## rocksalt TiC
DFT-PBEsol results
average volume per atom: 9.9 A^3/atom
expt.: volume = 10.13 Å³/atom (diffraction)

## layered LiCoO2, (10-10) plane strained biaxially by -3%, remaining dimensions unchanged
DFT-PBEsol results
effective mass of electrons: 1.54 m_0